Task: estimate the a Pourbaix diagram result for PtTeSe (space group P3m1).
Answer: fraction of atoms, not counting oxygen and hydrogen, that pass into solution or the gas phase at pH 1 and a potential of 0.8 V 67 %, volume ratio of oxygen-containing solid products to the parent phase at pH 1 and 0.8 V 0.0 and Gibbs free energy relative to the stable Pourbaix phases at 0.8 V and pH 1 0.40 eV/atom

Q: What does a Pourbaix diagram (r2SCAN, with tabulated energies of ions and oxides) give for Pt₅SbTe₄ (space group R3m, No. 160)?
A: The fraction of atoms, not counting oxygen and hydrogen, that pass into solution or the gas phase at pH 1 and a potential of 0.8 V is 40 %, the volume ratio of oxygen-containing solid products to the parent phase at pH 1 and 0.8 V is 0.2 and the Gibbs free energy relative to the stable Pourbaix phases at 0.8 V and pH 1 is 0.48 eV/atom.

Task: estimate the a Pourbaix diagram result for BiPt₂Te₃ (space group P3m1, No. 156).
Answer: fraction of atoms, not counting oxygen and hydrogen, that pass into solution or the gas phase at pH 1 and a potential of 0.8 V 67 %, volume ratio of oxygen-containing solid products to the parent phase at pH 1 and 0.8 V 0.0 and Gibbs free energy relative to the stable Pourbaix phases at 0.8 V and pH 1 0.65 eV/atom